Computed values

| compound | symmetry | system | method | remark | result | measured |
|---|---|---|---|---|---|---|
| Ni2AuSn4 | R-3m | - | r2SCAN | - | electronic density of states near the Fermi level (within about 0.4 eV) 0.359 states/eV per atom | - |
| Lu6AsS4 | Cmcm, no. 63 | - | HSE06 | - | electronic density of states near the Fermi level (within about 0.4 eV) 0.406 states/eV per atom | - |
| Ti8C4NO3 | R-3m, no. 166 | silicon substitutional on carbon (site 1 of 2), 6.25% Si doping | r2SCAN+rVV10 | - | electronic density of states near the Fermi level (within about 0.4 eV) 0.377 states/eV per atom | - |
| HfPd3Al2 | P-3m1, no. 164 | - | r2SCAN-L | - | electronic density of states near the Fermi level (within about 0.4 eV) 0.456 states/eV per atom | - |
| KTiS2 | R3m, no. 160 | neutral titanium vacancy, 28 atoms per supercell | vdW-DF3-opt1 | - | electronic density of states near the Fermi level (within about 0.4 eV) 0.421 states/eV per atom | - |
| YAuBi2 | P4/mmm, no. 123 | neutral antisite gold on the bismuth sublattice, 32 atoms per supercell | HSE06 | - | electronic density of states near the Fermi level (within about 0.4 eV) 0.376 states/eV per atom | - |
| Zr6BiSb | Pm-3 | Ag substituting for Bi, 1 in 4 | LDA | - | electronic density of states near the Fermi level (within about 0.4 eV) 1.305 states/eV per atom | - |
| Ta5Ga2C3 | R-3m | Li substituting for Ga, 1 in 8 | r2SCAN | - | electronic density of states near the Fermi level (within about 0.4 eV) 0.302 states/eV per atom | - |
| Ag6BiPSe8 | F-43m, no. 216 | - | PBEsol | - | electronic density of states near the Fermi level (within about 0.4 eV) 0.480 states/eV per atom; energy of mixing ΔE_mix (reference states: Ag3BiSe4 and Ag3PSe4, both in space group P-43m) 28.25 meV per atom | - |
| ScRhNiZn | F-43m | - | r2SCAN+rVV10 | - | electronic density of states near the Fermi level (within about 0.4 eV) 0.449 states/eV per atom | - |
| La2Pd4Pt2Ga | C2/m | - | r2SCAN | - | electronic density of states near the Fermi level (within about 0.4 eV) 0.345 states/eV per atom; energy of mixing ΔE_mix (reference states: La2Pt6Ga and La2Pd6Ga, both in space group C2/m) -15.37 meV per atom | - |
| Au | Fm-3m | Hf substituting for Au, 1 in 27 | HSE06 | - | electronic density of states near the Fermi level (within about 0.4 eV) 0.294 states/eV per atom | - |
| Cr2GaSe4 | Fd-3m, no. 227 | neutral antisite selenium on the gallium sublattice, 28 atoms per supercell | PBEsol | - | electronic density of states near the Fermi level (within about 0.4 eV) 0.353 states/eV per atom; spin polarization around the Fermi energy 12.92 %; total spin magnetic moment of the cell 23.65 Bohr magnetons; maximum local spin moment 2.921 Bohr magnetons | - |
| La2AuCu2 | P4/mbm, no. 127 | - | r2SCAN+rVV10 | - | electronic density of states near the Fermi level (within about 0.4 eV) 0.720 states/eV per atom | - |
| PtPd4Se8 | R-3m | Mo substituting for Pd (site 1 of 2), 6.25% Mo | HSE06 | - | electronic density of states near the Fermi level (within about 0.4 eV) 0.235 states/eV per atom | - |
| Sc3SnO | C2/m | Mn substituting for Sn, 1 in 6 | HSE06 | doubtful: the cell isn't fully relaxed | electronic density of states near the Fermi level (within about 0.4 eV) 0.477 states/eV per atom; spin polarization around the Fermi energy 4.36 %; total spin magnetic moment of the cell 0.716 Bohr magnetons; maximum local spin moment 4.068 Bohr magnetons | - |
| CoPdZn6 | P4/mmm | Au substituting for Pd, 1 in 4 | r2SCAN | - | electronic density of states near the Fermi level (within about 0.4 eV) 0.475 states/eV per atom | - |
| Sc3Au2Cu | P-3m1 | Hf substituting for Sc (next to 4 Au and 4 Cu), 5.56% Hf | HSE12s | - | electronic density of states near the Fermi level (within about 0.4 eV) 0.513 states/eV per atom | - |
| rock-salt ZrN | Fm-3m | Ru substituting for Zr, 12.5% Ru | rev-vdW-DF2 | - | electronic density of states near the Fermi level (within about 0.4 eV) 0.363 states/eV per atom | - |
| CaAg2SnGe | Cmcm, no. 63 | - | LDA | - | electronic density of states near the Fermi level (within about 0.4 eV) 0.356 states/eV per atom | - |
| ScCu9In2 | C2/m, no. 12 | neutral antisite copper on the indium sublattice, 36 atoms per supercell | LDA | - | electronic density of states near the Fermi level (within about 0.4 eV) 0.470 states/eV per atom | - |
| AuCu2GaTe4 | I-42m, no. 121 | cadmium substitutional on gallium, substituted fraction x = 1/4 | r2SCAN+SOC | - | electronic density of states near the Fermi level (within about 0.4 eV) 0.540 states/eV per atom | - |
| Sb3Se2S | P1 | - | rev-vdW-DF2 | - | electronic density of states near the Fermi level (within about 0.4 eV) 0.163 states/eV per atom; energy of mixing ΔE_mix (reference states: SbSe and SbS, both in space group Imm2) 4.196 meV per atom | - |
| Pt5SSe8Te | P3m1, no. 156 | neutral platinum vacancy (site 2 of 5), 45 atoms per supercell | rev-vdW-DF2 | - | electronic density of states near the Fermi level (within about 0.4 eV) 0.338 states/eV per atom | - |
| Pd3Pt2NiGe3 | Pm, no. 6 | iridium substitutional on platinum (4-fold site), substituted fraction x = 1/8 | HSE06 | - | electronic density of states near the Fermi level (within about 0.4 eV) 0.215 states/eV per atom | - |
| Ti5Ge3 | Fmmm, no. 69 | neutral titanium vacancy (14-fold site), 32 atoms per supercell | r2SCAN | - | electronic density of states near the Fermi level (within about 0.4 eV) 0.952 states/eV per atom | - |
| In9SnBi2 | P4/mmm, no. 123 | - | GAM | - | electronic density of states near the Fermi level (within about 0.4 eV) 0.514 states/eV per atom | - |
| GeSi3C | R3m, no. 160 | gallium substitutional on silicon (site 3 of 6), substituted fraction x = 1/18 | HSE06 | - | electronic density of states near the Fermi level (within about 0.4 eV) 0.071 states/eV per atom | - |
| triclinic CuWO4 | - | - | PBEsol | not the ground state | electronic density of states near the Fermi level (within about 0.4 eV) 0.209 states/eV per atom; spin polarization around the Fermi energy -23.87 %; maximum local spin moment 0.607 Bohr magnetons | ordered moment = 0.67 μB (triclinic cuproscheelite, for Cu) |
| MgYCu | P-62m, no. 189 | lutetium substitutional on yttrium, 5.56% Lu doping | PBEsol | - | electronic density of states near the Fermi level (within about 0.4 eV) 0.848 states/eV per atom | - |
| Zr3Nb5C4N4 | P1, no. 1 | - | HSE06 | - | electronic density of states near the Fermi level (within about 0.4 eV) 0.239 states/eV per atom | - |
| Mg3Pt12Bi | P4/mmm | - | r2SCAN | - | electronic density of states near the Fermi level (within about 0.4 eV) 0.640 states/eV per atom | - |